DFT results

Compound	Space group	Functional	Average volume per atom [Å3/atom]	experiment
scandium nitride (Sc13N15)	No. 107	r2SCAN	12.6	-
KMgBi intermetallic	No. 194	r2SCAN	36.6	-
copper tungsten oxide (CuWO4)	No. 65	r2SCAN+U	11.5	CuWO4 (P-1): volume = 11.02 Å³/atom (diffraction)
potassium lanthanum telluride (KLa3Te4)	No. 166	r2SCAN+rVV10	35.9	-
barium nitride (BaN4)	No. 141	r2SCAN+rVV10	24.1	-
Zn2(N3)N	Pna21	r2SCAN	12.6	-
half-Heusler ThNiSn	-	r2SCAN	23.5	volume = 23.35 Å³/atom (diffraction)
mercury gold indium selenide (Hg2Au11In11Se24)	No. 3	HSEsol	28.0	-
Pd5AuSn2 intermetallic	No. 123	r2SCAN	16.4	-
NiPd2Pt2 intermetallic	No. 139	r2SCAN	14.3	-
iridium tin germanide (Ir2Sn3Ge)	No. 160	r2SCAN	20.5	-
magnesium copper silicide (Mg10Cu9Si2)	No. 42	r2SCAN	15.5	-